First-principles data

PBEsol predicts that LiGaGeO<sub>4</sub> (space group I-4) has a volume of 12.5 Å³ per atom. When LiGaGeO4 (R-3) is measured, the volume is 12.41 Å³/atom (diffraction). PBEsol gives Sc<sub>4</sub>SiO<sub>8</sub> (space group C2/m) a hole mass (harmonic mean over directions) of 1.895 m_e. PBEsol predicts that potassium bifluoride (KHF<sub>2</sub>) (space group P6<sub>3</sub>/mmc) has a formation energy of -2.32 eV per atom. In the lab, KHF2 (α, I4/mcm) shows a formation enthalpy of -221.72 kcal/mol, or -2.4037 eV/atom (298 K). EAM (force field) predicts that MoNiAg<sub>2</sub>Al<sub>6</sub> (space group Amm2) (-2% strain applied along the [100] axis) (remark: doubtful: it relaxed to a cell whose proportions differ from the given one's by over 8%) has an energy relative to the unstrained cell of 1.594 meV/atom and a uniaxial stress, positive in tension of -1.420 GPa. r2SCAN gives Hf2InTe4 (space group P2/m) a mean distance from the Hf site to its 6 nearest neighbours of 2.898 Å. PET-OMat-S (machine-learned potential) gives Lu<sub>2</sub>Ir<sub>5</sub>B<sub>4</sub> (space group Fmmm) a formation energy of -0.72 eV per atom. HSE06 gives YTaN2O (space group P4mm) a volume of 14.0 Å³ per atom. PBEsol+D3(BJ) predicts that Cd<sub>3</sub>Be<sub>2</sub>STe<sub>4</sub> (space group Cm) (remark: doubtful: it includes the strain energy of another functional's geometry) has a formation energy of -0.33 eV per atom. WC gives thallium gallium telluride (TlGaTe<sub>2</sub>) (space group Ama2) (constrained to the CsGaTe<sub>2</sub> lattice) a calculated smallest direct gap of 0.879 eV. PBEsol gives Mg<sub>3</sub>ZnHf<sub>4</sub>Co<sub>6</sub> (space group Pm) a density of states within about 0.4 eV of the Fermi level of 0.798 states/eV per atom. HSE06 predicts that BaSrTiS<sub>4</sub> (space group P2<sub>1</sub>/m) has a volume of 27.3 Å³ per atom. r2SCAN+D3(BJ) gives C<sub>8</sub>H<sub>9</sub>IN<sub>2</sub>O<sub>3</sub> (space group P-1) a formation energy of -0.37 eV per atom.